First-principles data

DFT (PBEsol) gives ScGaAl2N4 [Cm] a theoretical band gap of 2.9 eV.

DFT (PBE) predicts that InAlPSb [Pmm2] (+2% biaxial strain in the (001) plane, other dimensions held) (remark: without LO-TO splitting) has a highest zone-center phonon frequency of 330 cm⁻¹.

When GdCl3 (P63/m) is measured, the saturation moment per atom is 1.75 μB. DFT (PBEsol) gives hexagonal GdCl3 a net magnetic moment of 1.8 μB per atom.

DFT (PBEsol) gives AgInSn2 [#187] (uniaxially strained by -2% along [11-20]) (remark: doubtful) a density of states within about 0.2 eV of the Fermi level of 0.440 states/eV per atom and an energy relative to the unstrained cell of 0.585 meV/atom.

r2SCAN meta-GGA predicts that AlPb2NbO6 [#25] (at the lattice parameters of ScPb2NbO6) has a hole mass (harmonic mean over directions) of 0.722 m_e.

DFT (PBEsol) gives marcasite-type RuAs2 [Pnnm] (+1.5% uniaxial strain along [010], other dimensions held) a hole mass (harmonic mean over directions) of 0.284 m_e, an energy relative to the unstrained cell of 4.435 meV/atom and a uniaxial stress, positive in tension of 5.755 GPa.

r2SCAN meta-GGA gives LiNO2 [#44] a volume of 10 Å³ per atom.

r2SCAN meta-GGA gives Fe5Pd [P-3m1] (remark: not the ground state) a density of states within about 0.4 eV of the Fermi level of 0.918 states/eV per atom, a spin polarisation near the Fermi level of -69.10 % and a largest spin moment on one atom of 2.974 μB.

SevenNet-l3i5 (machine-learned potential) gives GaSc3O6 [R-3] an elastic constant C44 of 60.32 GPa, a Poisson's ratio (Hill average) of 0.287, a longitudinal speed of sound in a polycrystal of 7.531 km/s, a transverse speed of sound in a polycrystal of 4.119 km/s and an elastic Debye temperature of 597.3 K.

PET-MAD-S 1.6 (machine-learned potential) predicts that Li2CuN [#156] (uniaxially strained by +1.5% along [11-20]) has a volume of 11 Å³ per atom.

Measurements on Y3GaO6 (Cmc21) find a band gap of 5.49 eV (powder, UV-visible absorption). DFT (PBE) predicts that Y3GaO6 [#36] has a theoretical smallest direct gap of 4.014 eV.

HSE06 hybrid DFT predicts that portlandite (CaH2O2) (biaxial ε∥ = +4.5%, (0001) plane) has a theoretical band gap of 5.5 eV.